[r²SCAN] NbSn3S8 (space group R-3m) (remark: without LO-TO splitting): highest zone-center phonon = 342 cm⁻¹
[PBE] YSc3In3N7 (space group I4mm, #107) (remark: doubtful: the gap is so narrow that the bands may be inverted): hole mass (harmonic mean over directions) = 0.364 m_e
[PET-MAD-S 1.6+D3(BJ) (machine-learned potential)] CsI (space group Fm-3m), +2% biaxial strain in the (111) plane: energy relative to the unstrained cell = 1.226 meV/atom, mean in-plane stress, positive in tension = 0.190 GPa
[PBE0@PBE] SnSi4C5 (space group P3m1): calculated smallest direct gap = 4.033 eV
[PBE+D3(BJ)] HfTaSi2O8 (space group C2/m, #12), -2.25% biaxial strain parallel to (100), zero out-of-plane strain: energy relative to the unstrained cell = 15.26 meV/atom, mean in-plane stress, positive in tension = -9.177 GPa
[r²SCAN] L10 NiPt (space group P4/mmm): magnetic moment = 0.65 μB per atom; vs measured: NiPt (disordered, Fm-3m): saturation moment per atom = 0.25 μB (disordered, vibrating sample magnetometer)
[LDA (VWN)] Pd3AgAuIn (space group P3m1, #156): density of states within about 0.2 eV of the Fermi level = 0.365 states/eV per atom
[PBEsol] K2MnS2 (space group Ibam, #72): electron effective mass = 4.09 electron masses
[PBE+U] Li4Ti3Cr2O12 (space group P-1, #2): lattice constant a = 5.055 Å, lattice constant b = 5.091 Å, lattice constant c = 9.447 Å
[GFN1-xTB (tight binding)] willemite-II Si3N4 (space group I-43d, #220), under uniaxial strain of +2% in the [111] direction (remark: without LO-TO splitting): highest zone-center phonon = 744 cm⁻¹; vs measured: unstrained Si3N4 (P63/m): highest zone-centre phonon = 1047 cm⁻¹ (Raman)
[LDA] Sr2HfTiO6 (space group Amm2, #38), +0.75% isotropic strain within the (001) plane (remark: doubtful): hole mass (harmonic mean over directions) = 1.336 m_e
[GFN1-xTB (tight binding)] ordered Hf0.25Ti0.75O2 (space group C2/m, #12) (remark: doubtful): electron effective mass = 1.32 electron masses
[LDA] RuPt (space group R-3m, #166): density of states within about 0.2 eV of the Fermi level = 1.358 states/eV per atom, mean Fermi velocity = 4.509 10⁵ m/s
[PET-MAD-S 1.6 (machine-learned potential)] Hg2BiI (space group R3m, #160): formation energy = -0.11 eV per atom
[PBEsol] KScHf2O6 (space group Amm2, #38): formation energy = -3.18 eV per atom
[RPBE] Li2NaGa2 (space group I4/mmm, #139), with the lattice vectors of Li2SrGa2: density of states within about 0.2 eV of the Fermi level = 0.466 states/eV per atom
[SevenNet-l3i5 (machine-learned potential)] Cu (space group Cmcm, #63): energy relative to the P63/mmc structure = 133.9 meV/atom
[PBE] Ti2NiCu (space group P21/m, #11), uniaxial ε_[001] = +1.5%, ε_⊥ = 0: calculated band gap = 0.00 eV
[PBE+D3(BJ)] NbMo3Te8 (space group Pm): calculated band gap = 0.00 eV
[PBE+D3(BJ)] ScSbSeTe2 (space group Cm): electron effective mass = 0.53 electron masses
[PBEsol] Pb5C4Ge (space group Imm2, #44): formation energy = 1.29 eV per atom
[PBE] PtNiGe2 (space group Pmc21, #26), under uniaxial strain of -1% in the [100] direction: longest distance from Pt to its first shell of neighbours = 2.932 Å, mean transverse strain = 0.335 %
[r²SCAN] Ag2CuSn (space group P3m1, #156): lattice constant a = 3.076 Å, lattice constant c = 8.837 Å, density = 9.126 g/cm³, mean distance to the nearest neighbour = 2.738 Å, shortest distance from Ag to its first shell of neighbours = 2.666 Å, longest distance from Ag to its first shell of neighbours = 3.076 Å
[LAK] L12 Pd3Fe: density of states within about 0.2 eV of the Fermi level = 0.517 states/eV per atom, mean Fermi velocity = 4.227 10⁵ m/s, spin polarisation near the Fermi level = -52.71 %, largest spin moment on one atom = 3.588 μB; vs measured: ordered moment = 2.73 μB (AuCu3 type, for Fe, literature value, atomic order possibly incomplete)